{"formula": "BaPd2P2", "sg": "P4/mmm", "xc": "r²SCAN", "E_f [eV atom⁻¹]": -0.90}
{"formula": "NiAs-type manganese(II) selenide (101̄2)", "xc": "r²SCAN", "surface energy γ [J m-2]": 0.59}
{"formula": "Mg₂AsN₃", "sg": "Cmc2₁", "xc": "diffusion Monte Carlo on cohesion (with LDA's fixed nodes, against r²SCAN)", "DMC correction to the cohesive energy [eV atom⁻¹]": 0.02}
{"formula": "L12 Pd₃Mn", "experiment": "Pd3Mn (I4/mmm): volume 14.83 Å³/atom (diffraction)", "xc": "r²SCAN", "volume per atom [Å³ per atom]": 14.8}
{"formula": "Mg₂TeS", "sg": "I4̄2d", "xc": "r²SCAN+rVV10", "volume per atom [Å³ per atom]": 27.4}
{"formula": "Ga₃NiHf₂", "sg": "Cm", "xc": "r²SCAN", "E_f [eV atom⁻¹]": -0.57}
{"formula": "C₁₅H₈O₂NF₃", "sg": "Cc", "xc": "HSE06+D3", "E_f [eV atom⁻¹]": -0.36}
{"formula": "AlHg₂AgTe₄", "sg": "I4̄2m", "xc": "r²SCAN+rVV10", "net spin moment [μB per atom]": 0.00}
{"formula": "Al₂K₂As₂O₇", "sg": "P3̄m1", "xc": "the RPA on the volume (on r²SCAN's orbitals)", "RPA equilibrium volume [Å³ per atom]": 16.36}
{"formula": "Al₆Mn (1 1 0)", "sg": "Cmcm", "xc": "r²SCAN", "work function φ [eV]": 4.14}
{"formula": "Pb₄AuCs₃", "sg": "Pmmn", "xc": "r²SCAN", "E_f [eV atom⁻¹]": -0.40}
{"formula": "NaGe₃P₃", "sg": "Pmc2₁", "xc": "r²SCAN", "E_f [eV atom⁻¹]": -0.22}
{"formula": "V₃Mg₂CuCaKO₁₂", "sg": "C2/c", "xc": "r²SCAN+U", "volume per atom [Å³ per atom]": 12.9}
{"formula": "ScSb₅O₉", "sg": "Cm", "xc": "HSE", "calculated band gap [eV]": 3.27}
{"formula": "Al₁₂Pt₇Sr₂", "sg": "P6̄", "xc": "r²SCAN", "net spin moment [μB per atom]": 0.00}
{"formula": "Sb₃AsTe₃", "sg": "P2₁/m", "xc": "r²SCAN+rVV10", "E_f [eV atom⁻¹]": -0.04}
{"formula": "delta-molybdenum mononitride", "sg": "P6₃mc", "xc": "PBEsol+DMFT at 600 K", "magnetic-ion character at the poorer band edge in DMFT, set to 0 if gapless or if a wide band determines the gap [%]": 0.00}
{"formula": "rock-salt CaO", "sg": "Fm-3m", "xc": "derived from r²SCAN and from AFQMC on cohesion (with the RPA's size correction)", "E_coh/V (AFQMC) [eV/Å³]": 0.401}
{"formula": "Pb4Ti2Sb2O13", "sg": "P1", "case": "(010) surface", "xc": "r²SCAN+rVV10", "remark": "may be polar", "surface energy γ [J m-2]": 1.17}
{"formula": "MnCo₃O₈", "sg": "P6₃mc", "xc": "r²SCAN+U", "volume per atom [Å³ per atom]": 9.5}
{"formula": "MnEr₆Te₂", "sg": "P6̄2m", "xc": "r²SCAN", "shear modulus μ [GPa]": 34, "E-modulus [GPa]": 85}
{"formula": "barium monoferrite", "sg": "Cmc2₁", "experiment": "density 4.806 g/cm³ (orthorhombic, X-ray density, XRD Rietveld refinement)", "xc": "r²SCAN", "ρ_calc [g/cc]": 4.83, "decomposition energy ΔEd (compound minus competing phases) [meV per atom]": -45, "cohesion energy [eV atom⁻¹]": 5.43}
{"formula": "InCo₂Zr₂ (1 1 1)", "sg": "P4/mbm", "xc": "r²SCAN", "work function φ [eV]": 3.83}
{"formula": "BaNaAs", "sg": "P6̄2m", "xc": "r²SCAN", "volume per atom [Å³ per atom]": 30.3}
{"formula": "InNiO₃", "sg": "Pnma", "xc": "HSE", "net spin moment [μB per atom]": 0.00}
{"formula": "CuRh₂Ti", "sg": "P4/mmm", "xc": "r²SCAN", "shear modulus μ [GPa]": 90, "E-modulus [GPa]": 237}
{"formula": "FeSiB (1 3 1)", "sg": "Cmcm", "xc": "r²SCAN", "surface energy γ [J m-2]": 0.95}
{"formula": "Fe₂Sr₃O₅", "sg": "Immm", "xc": "r²SCAN+U", "K0 [GPa]": 108}
{"formula": "Fe₃MnSi₄ (0001)", "sg": "R3", "xc": "r²SCAN", "surface energy γ [J m-2]": 2.13}
{"formula": "Ba₂GeAs₂", "sg": "P2₁/c", "xc": "r²SCAN", "shear modulus μ [GPa]": 23, "E-modulus [GPa]": 57}
{"formula": "Ca₃Mg₂FeC₆O₁₈", "sg": "P1̄", "xc": "r²SCAN", "net spin moment [μB per atom]": 0.00}
{"formula": "wurtzite cadmium telluride", "sg": "P6₃mc", "experiment": "CdTe (P63mc): band gap 1.47 eV (film, UV-Vis absorption)", "xc": "HSE", "calculated band gap [eV]": 1.55}